First-principles data

When matlockite ClFPb is calculated with an optimally tuned hybrid with spin-orbit coupling, the calculated band gap is 5.12 eV. Measurements on it find a band gap of 5.2 eV (single crystal, reflection spectroscopy).
We ran r²SCAN+rVV10 on BTa$_3$Te$_4$W (space group Ima2, #46) (NM calculation) and found that its calculated band gap is 0.00 eV.
When Tl2HgTiTe4 (space group I-42m) is calculated with HSE06 hybrid DFT, the calculated band gap is 1.33 eV.
We ran HSE06 hybrid DFT on CsNi$_2$Se$_3$ (space group R-3m, #166) and found that its calculated band gap is 1.01 eV.